DFT results

| crystal | space group | method | mean atomic volume [Å³ per atom] | measured |
|---|---|---|---|---|
| tetragonal Ca3YTe4 | P4/mmm | DFT (r2SCAN) | 31.4 | - |
| tetragonal ZnBeS2 | I-42d | hybrid DFT (HSE06) | 16.9 | - |
| hexagonal BaBe3O4 | P-62c | DFT (r2SCAN) | 10.8 | - |
| monoclinic ScHfB4 | C2/m | DFT-PBEsol | 9.8 | - |
| Ca3AlSb3 | Pnma | r2SCAN+rVV10 | 29.3 | - |
| rhombohedral BiMgZnSc3S8 | R3m | hybrid DFT (HSE06) | 22.2 | - |
| δ-molybdenum mononitride | P63mc | DFT (r2SCAN) | 10.0 | volume 10.01 Å³/atom (diffraction) |
| Al4GeSiTe2 | P3m1 | r2SCAN+rVV10 | 26.1 | - |